Calculated properties

crystal & symmetry & system & theory & result & observed \\
\hline
magnesium indium aluminum sulfide MgInAlS₄ & Imma, #74 & - & G0W0 with spin-orbit coupling & theoretical band gap 3.1 eV & - \\
silicon carbide & Pbca, #61 & - & HSE & theoretical band gap 3.3 eV & SiC (6-layer polytype, P63mc): band gap 3.02 eV (optical) \\
α'-Sr2SiO4 & Pnma & - & HSE & theoretical band gap 6.2 eV & - \\
Sc5SiTe5 & C2/m & - & r²SCAN+rVV10 & shear modulus 40 GPa; Young's modulus 99 GPa & - \\
AuSe & P21/c & - & r²SCAN+D4 & volume 23 Å³/atom & AuSe (C2/m): volume 23.02 Å³/atom (diffraction) \\
calcium beryllium nitride CaBe₂N₂ & I4/mcm, #140 & - & r²SCAN & volume 10 Å³/atom & volume 10.64 Å³/atom (diffraction) \\
K₂Ba₂Mg₇Ga₄F₂₄ & Fd3̄m, #227 & - & r²SCAN & net magnetic moment 0.0 μB/atom & - \\
zirconium niobium molybdenum boride Zr₂Nb₃MoB₁₂ & P6/mmm, #191 & (101̄6) face & r²SCAN & work function 4.3 eV & - \\